DFT results

Task: estimate the PBE result for Pb8S6SeTe [R-3m, No. 166] (-1% uniaxial strain along [0001]) (remark: doubtful).
Answer: hole mass (harmonic mean over directions) 0.145 m_e

Q: What does r²SCAN give for Mg3CdZn2Te6 [P3m1, No. 156]?
A: The volume is 32.3 Å³/atom.

Q: What does PBE+U give for Gd2AgC10 [Cmmm, No. 65]?
A: The volume is 11.5 Å³/atom.

As measured, CsCl (Fm-3m) has a volume of 43.24 Å³/atom (diffraction).
Q: What does r²SCAN give for rock-salt CsCl [Fm-3m]?
A: The volume is 42.9 Å³/atom.